Simulation summary

compound  space group  system  theory  remark  result  experiment
Pb3Ge2O10  C2/m  -  HSE06  -  calculated Eg^dir 1.09 eV  -
Mn3GeAs2  P6_3/mmc  -  r²SCAN  -  density 6.27 g/cm³; energy above the convex hull of competing phases 18 meV per atom; cohesive energy (E_coh) 3.56 eV per atom; DOS(EF) 0.44 per eV per atom  -
Li8CdSn4Te3S10  C2  -  HSE06  -  calculated Eg^dir 2.84 eV; calculated SOC-corrected band gap 2.74 eV  -
GeSi2Te4SeS  I2_12_12_1  -  HSE06  -  calculated E_gap 1.69 eV  -
RaBa(O2)2  Pnma  -  r²SCAN+rVV10  -  average volume per atom 17.2 Å³ per atom  -
VPt8  I4/mmm  (110) surface plane  PBEsol  -  work function 5.53 eV  -
Ir5Al8  Pm-3m  -  r²SCAN  -  density 9.59 g/cm³; energy above the convex hull of competing phases 62 meV per atom; cohesive energy (E_coh) 5.82 eV per atom; DOS(EF) 0.37 per eV per atom  -
In7HfGe7BO28  P1  (-212) surface plane  r²SCAN  -  surface energy 1.08 J m⁻²  -
KTaN2  Pna2_1  -  r²SCAN  -  bulk modulus B0 58 GPa  -
Zn3Ga2Ge3As8  P-4  -  r²SCAN+rVV10  -  average volume per atom 22.3 Å³ per atom  -
Np2P2H  Ibam  (010) surface plane  RPBE  -  nitrogen adsorption energy calculated with the RPBE functional 0.09 eV  -
Sr4Bi3  I-43d  -  r²SCAN+rVV10  -  average volume per atom 36.8 Å³ per atom  volume 36.81 Å³/atom (diffraction)
Y4NiS3  P2/c  -  r²SCAN  -  bulk modulus B0 81 GPa  -
ordered GeTe0.5Se0.5  R-3m  -  r²SCAN+rVV10  -  ΔHf -0.08 eV per atom  -
LiAl7Ta16O48  Fmmm  -  r²SCAN  -  density 8.25 g/cm³; energy above the convex hull of competing phases 43 meV per atom; cohesive energy (E_coh) 7.10 eV per atom  -
CaFeCoSi2  I-4m2  -  r²SCAN  -  ΔHf -0.42 eV per atom  -
Mg2HgAl2Se6  C2  -  r²SCAN  -  total magnetic moment per atom 0.00 Bohr magnetons per atom  -
LiC5  Cmmm  -  r²SCAN  -  density 2.24 g/cm³; energy above the convex hull of competing phases 17 meV per atom; cohesive energy (E_coh) 6.62 eV per atom; DOS(EF) 0.16 per eV per atom  -
ordered BeSe0.25S0.75  Pmn2_1  substitutional P on the S site  r²SCAN, against HSE06's band edges  -  EA − EV 1.40 eV; depth of the defect's deepest level from the nearer band edge 1.40 eV; acceptor-related photoluminescence band maximum ħω_max 2.61 eV; classical carrier capture barrier ΔEb 3.73 eV  -
Co3Ni2Ge3B  P6_3/mcm  -  r²SCAN  -  ΔHf -0.05 eV per atom  -
Ba2SrMgTa2O9  P3m1  (01-12) surface plane  r²SCAN  may be polar  surface energy 1.65 J m⁻²  -
bismuth arsenate  I4_1/a  -  a calculation of effective masses (r²SCAN on HSE06's structure, without spin-orbit coupling)  -  conduction-band density of states effective mass 1.58 m₀; hole density-of-states effective mass 3.01 m₀; avg. mh* 1.27 m₀; minimum energy separation to the next conduction band for states near the CBM 1.00 eV; minimum directional electron effective mass 0.55 m₀; effective electron mass mn* in the direction of largest mass 0.70 m₀  -
Ca4PtO6  R-3c  -  r²SCAN  -  bulk modulus B0 120 GPa  -
Lu6Mg3O2N2Se6F2  P-1  (111) surface plane  r²SCAN+rVV10  -  ionization potential 5.31 eV  -
Li2Ni4O5  P-3m1  (0001) surface plane, against: water  band alignment (HSE06, as a correction to r²SCAN+U+rVV10)  -  HSE06 driving force for photocatalytic H₂ evolution at pH 7 5.41 eV; VBM offset below the O₂/H₂O redox level at pH 7 (HSE06) -1.82 eV; min(HER margin, OER margin) at pH = 7 from HSE06 -1.82 eV  -
Co2Sn5  C2/c  -  r²SCAN  -  ΔHf 0.18 eV per atom  -
AuTaO3  C2/m  -  r²SCAN  -  ΔHf -2.10 eV per atom  -
cubic rubidium niobate  -  -  r²SCAN+rVV10  -  total magnetic moment per atom 0.00 Bohr magnetons per atom  -
Sc5ZrN4  P6_3/mmc  -  r²SCAN+rVV10  -  total magnetic moment per atom 0.00 Bohr magnetons per atom  -
ZnTi28N35  I4/m  -  r²SCAN  -  density 4.88 g/cm³; cohesive energy (E_coh) 6.39 eV per atom; DOS(EF) 0.266 per eV per atom  -
Zr4NbMo12SbO48  P3  -  r²SCAN+rVV10  -  average volume per atom 15.1 Å³ per atom  -
diiron arsenide  R-3m  -  r²SCAN  -  total magnetic moment per atom 0.00 Bohr magnetons per atom  -